Computed values

compound  symmetry  method  incompressibility [GPa]  lab value
Li5Ti4Nb5SiO25  P1  DFT (r2SCAN)  153  -
Ga8Bi3Sb5  Pm  r2SCAN+rVV10  51  -
LiNi6O7  R-3  DFT (r2SCAN)  196  -
CaAlZr6N8  R3m  DFT (r2SCAN)  227  -
epsilon-MoO3  -  r2SCAN+U  43  -
MnPtRh2O6  R3  r2SCAN+U  216  -
BiCuOSe  P4/nmm  DFT (r2SCAN)  86  bulk modulus = 83 GPa (powder, synchrotron XRD in diamond anvil cell)
CaYbCdSb2  Cmc2_1  r2SCAN+rVV10  38  -
Ti4O5  I4/m  r2SCAN+U  180  -
Ni2CrWO8  Pmma  DFT (r2SCAN)  80  -
RuAs3  Im-3  DFT (r2SCAN)  126  -
Zr2N  P-3m1  DFT (r2SCAN)  159  -
CrMoSiO6  P42nm  r2SCAN+U  269  -
Sr2HfTaO6  P21/c  r2SCAN+rVV10  178  -
Na2MgSiS4  C2/c  r2SCAN+rVV10  34  -
Ir2GaGe  Pmn2_1  r2SCAN+rVV10  186  -
GdAuO3  Pnma  DFT (r2SCAN)  83  -
ScNi2B2C  P4/mmm  DFT (r2SCAN)  207  -
Nb2VO4  Pnnm  r2SCAN+U  181  -
K2MgTiSi2  P-4m2  DFT (r2SCAN)  28  -
Ca2PtO4  Pbca  DFT (r2SCAN)  137  -
SnS2  R-3m  r2SCAN+rVV10  36  SnS2 (berndtite, P-3m1): bulk modulus = 29 GPa (single crystal, linear P-V fit to 5 GPa, static compression)
CoOCl  Pmmn  r2SCAN+U+rVV10  47  -
Ca4MgNi3H12  Im-3m  DFT (r2SCAN)  84  -
InF3  Cmcm  DFT (r2SCAN)  22  -
AuScS2  R-3m  DFT (r2SCAN)  71  -
KCo2Al8Si  Cmmm  DFT (r2SCAN)  89  -
Li15Mg9Pd11AgSn12  P3m1  r2SCAN+rVV10  80  -
Bi2NiMnO6  C2/c  r2SCAN+U  136  -
Cs3AgZnGaSb3  P-6  r2SCAN+rVV10  28  -
PdO2  Pnma  r2SCAN+rVV10  148  -
ScAlCO  P-3m1  r2SCAN+rVV10  186  -